DFT results

trigonal ordered AlTe₀.₅Se₀.₂₅S₀.₂₅ (P3m1, no. 156), +1.6% equibiaxial strain in (0001), other strain components zero / GW (G0W0 from PBEsol) / computed minimum direct band gap 1.738 eV
monoclinic Hf1 Pt1 S2 Se2 (P2/m, no. 10) / GW (G0W0 from PBE) / computed minimum direct band gap 1.381 eV
ZrSSe (P-3m1) / HSE06@PBE / computed minimum direct band gap 2.200 eV
trigonal titanium tin sulfide TiSnS₄ (P3̄m1, no. 164) / LDA+SOC (remark: doubtful: the gap is so narrow that the bands may be crossed or inverted) / computed minimum direct band gap 0.411 eV
trigonal aluminum scandium nitride AlSc₂N₃ (P3̄m1, no. 164) / PBE / computed minimum direct band gap 1.851 eV
tetragonal rubidium manganese antimonide RbMnSb (P4/nmm, no. 129) / PBE0 / computed minimum direct band gap 2.401 eV / largest on-site spin moment 4.306 μ_B; vs experiment: ordered moment 4.22 μB (for Mn, at 9.9 K, by neutron diffraction)
monoclinic ordered Ga₀.₅Al₀.₅N (P2/m, no. 10) / PW91 / computed minimum direct band gap 2.417 eV
rhombohedral Al1 B1 N2 (R3m, no. 160) / PBE / computed minimum direct band gap 3.955 eV
rhombohedral B5 N6 Sc1 (R32, no. 155), at 1.5 GPa / LDA / computed minimum direct band gap 2.384 eV
zinc-blende BP (F4̄3m, no. 216), [110] axis strained uniaxially by -1% / HSE06@PBE / computed minimum direct band gap 4.135 eV; vs experiment: BP (F-43m): smallest direct gap 4.25 eV (film, photo- and electroreflectance)
rhombohedral zinc chloride ZnCl₂ (R3̄m, no. 166) / HSE03 / computed minimum direct band gap 5.583 eV
tetragonal barium lead titanium oxide BaPbTi₂O₆ (P4/mmm, no. 123) / HSE03 / computed minimum direct band gap 2.967 eV